Calculated properties

Crystal  Symmetry  System  Theory  Remark  Result  lab value
Na  Im-3m  -  DFT-PBEsol  -  single-crystal elastic constant C44 6.37 GPa; Hill-averaged Poisson ratio 0.345  C44 4.19 GPa (single crystal, 299 K, low reliability), Poisson's ratio 0.34
intermetallic Li₄Sr  P6₃/mmc, #194  -  DFT-PBE  -  formation energy per atom 0.0 eV/atom  -
copper monobromide-IV  -  under biaxial strain of +0.75% in the (001) plane  PBE+D3(BJ)  doubtful: the cell may not be fully relaxed  volume 21 Å³/atom  unstrained CuBr (F-43m): volume 23.09 Å³/atom (diffraction)
zinc monosulfide  P3m1, #156  -  HSE06@PBE  -  calculated bandgap 3.2 eV  ZnS (F-43m): band gap 3.7 eV (295 K, optical transmission)
h-boron nitride  -  under biaxial strain of -0.75% in the (0001) plane  DFT (LDA)  without LO-TO splitting  highest-frequency Γ mode without LO–TO splitting 1439 cm-1  unstrained BN (hexagonal, AA' stacking, P63/mmc): highest zone-centre phonon 1367 cm⁻¹ (infrared spectroscopy)
BrClInRb  P4mm, #99  -  GW (G₀W₀@PBE)  -  calculated minimum direct energy gap 4.368 eV  -
Pt₄SiSn₃  Pm, #6  -  DFT-r2SCAN  -  calculated density 12.97 g cm⁻³; mean nearest-neighbour (NN) spacing 2.577 Å; unit cell dimension a 6.188 Å; unit-cell parameter b 3.806 Å; cell parameter along the c axis 6.328 Å; interaxial angle β in the conventional cell 90.30 degrees  -
chromic chloride  -  freestanding sheet, biaxial in-plane strain ε = +1.5%  DFT-HSE06  -  magnetization M 0.8 Bohr magnetons per atom  -
AlAs₃Ga₃Sb  Pm, #6  -  DFT-PBEsol  -  unit cell dimension a 7.081 Å; unit-cell parameter b 4.091 Å; cell parameter along the c axis 7.089 Å; calculated density 4.995 g cm⁻³; mean nearest-neighbour (NN) spacing 2.477 Å; interaxial angle β in the conventional cell 109.4 degrees  -
intermetallic MgPt  P2₁3, #198  under biaxial strain of -0.5% in the (001) plane  DFT-PBE  -  DOS within ~0.2 eV of E_F 0.409 states/eV per atom; E_strain 0.379 meV atom⁻¹; mean in-plane stress (negative in compression) -0.748 GPa  -
strontium hafnium oxide  P6₃/mmc, #194  -  RPBE  -  conduction-band effective mass 0.59 m0  -
ScZrGa2  Pmmm  -  SCAN  doubtful: it includes the strain energy of another functional's geometry  formation energy per atom -0.6 eV/atom  -
intermetallic PtCu  Amm2, #38  -  DFT (LDA)  -  DOS within ~0.2 eV of E_F 0.773 states/eV per atom; Fermi-surface average of v_F 4.733 10⁵ m/s  -
manganese cadmium selenide (Mn₅CdSe)  P4/mmm, #123  -  MACE-MPA-0 (machine-learned potential)  -  formation energy per atom 0.3 eV/atom  -
Pt4Mn3Al  Im-3m  -  DFT-r2SCAN  not the ground state  formation energy per atom -0.7 eV/atom  -
titanium trisulphide  P2₁/m, #11  under biaxial strain of +0.75% in the (001) plane  GFN1-xTB (tight binding)  doubtful  E_strain 0.858 meV atom⁻¹; mean in-plane stress (negative in compression) 1.119 GPa  -